Computed values

Crystal, Space group, System, lab value, Functional, Average volume per atom [Å3/atom]
tantalum germanide (TaGe), "Fm3̄m, #225", -, -, r2SCAN-L, 18
sodium thallium cadmium sulfide (NaTlCdS₂), "C2/m, #12", -, -, DFT-LDA, 24
Mo8CrW, P-1, -, -, PET-OMat-S (machine-learned potential), 15
zinc indium nitride (Zn₆In₂N), "Fm3̄m, #225", -, -, GGA-PBEsol, 15
Rb2BiOF5, I4mm, -, -, HSE, 21
1T-PdSe2, P-3m1, at 1 GPa, PdSe2 (Pbca) at ambient pressure: volume = 21.20 Å³/atom (diffraction), rVV10, 21
TaRu intermetallic, "Cmmm, #65", -, TaRu (P4/mmm): volume = 15.96 Å³/atom (diffraction), HSE, 16
SnAs₂Te₄, "R3̄m, #166", -, -, r2SCAN+rVV10, 29
calcium lanthanum titanium oxide (CaLaTi₂O₆), "R32, #155", -, -, r²SCAN, 12
calcium magnesium dioxide, "Pmmn, #59", +0.8% biaxial strain in the (001) plane, -, BLYP, 12
YNi intermetallic, "P2₁/m, #11", -, YNi (Pnma): volume = 20.34 Å³/atom (diffraction), GGA-PBEsol, 19
TaWPt6, P-6m2, -, -, PET-OMat-S (machine-learned potential), 16
Al₄CSO₃, "Cmc2₁, #36", -, -, GGA-PBEsol, 14
W₅Pb intermetallic, "Cmmm, #65", -, -, HSE, 17
PtPdAg₄ intermetallic, "Pmmm, #47", -, -, SevenNet-0 (machine-learned potential), 17
cadmium mercury fluoride (Cd₃HgF₈), "Pm, #6", -, -, PBEsol+D3(BJ), 12